## Hf₃ReS₄Se₄ (P3m1, no. 156), under an applied pressure of 4 GPa
r2SCAN results
average DOS within approximately ±0.4 eV of the Fermi level: 0.284 states/eV per atom
largest single-site spin moment (m_max): 0.001 μB

## CGe₈Si₇ (Cm, no. 8)
PBE results
average DOS within approximately ±0.4 eV of the Fermi level: 0.073 states/eV per atom

## Bi₃GaIn₂ (C222, no. 21), +0.8% isotropic strain within the (100) plane
PBEsol results
average DOS within approximately ±0.4 eV of the Fermi level: 0.371 states/eV per atom
mean in-plane stress (negative in compression): 0.566 GPa

## ordered Sn₁.₅Ge₀.₅C (Cmc2₁, no. 36)
PBE results
average DOS within approximately ±0.4 eV of the Fermi level: 0.116 states/eV per atom

## Pt₃RuSi₈Ti₄ (Pm, no. 6)
BLYP results
average DOS within approximately ±0.4 eV of the Fermi level: 0.617 states/eV per atom

## ordered W₀.₅Mo₀.₅GeSi (Cm, no. 8), -1% isotropic strain within the (001) plane
PBEsol results
average DOS within approximately ±0.4 eV of the Fermi level: 0.171 states/eV per atom
ΔE vs. the undeformed cell: 4.856 meV/atom
mean in-plane stress (negative in compression): -5.506 GPa

## C₃HfN₃Ti₅ (Pm, no. 6)
PW91 results
average DOS within approximately ±0.4 eV of the Fermi level: 0.324 states/eV per atom

## MoSeO4 (P2/m)
LDA results
average DOS within approximately ±0.4 eV of the Fermi level: 0.454 states/eV per atom
largest single-site spin moment (m_max): 0.916 μB

## RhTi5Al6 (P4/mmm)
PBEsol results
average DOS within approximately ±0.4 eV of the Fermi level: 0.787 states/eV per atom

## ScMn6Sn6 (P6/mmm), spins alternating (0001) planes
PBEsol results
average DOS within approximately ±0.4 eV of the Fermi level: 0.747 states/eV per atom
largest single-site spin moment (m_max): 2.252 μB
E − EFM (FM-initialized reference): 60.76 meV per Mn atom
measured: ScMn6Sn6 (P6/mmm): ordered moment 2.15 μB (powder, for Mn, 2 K, neutron diffraction)

## EuZnAlP2 (P2/m)
PBE results
remark: doubtful
average DOS within approximately ±0.4 eV of the Fermi level: 0.501 states/eV per atom
spin polarization near EF: 46.09 %

## As₂O₉PbSb₂ (I4/mmm, no. 139), under an applied pressure of 10 GPa
r2SCAN+rVV10 results
remark: doubtful
average DOS within approximately ±0.4 eV of the Fermi level: 0.065 states/eV per atom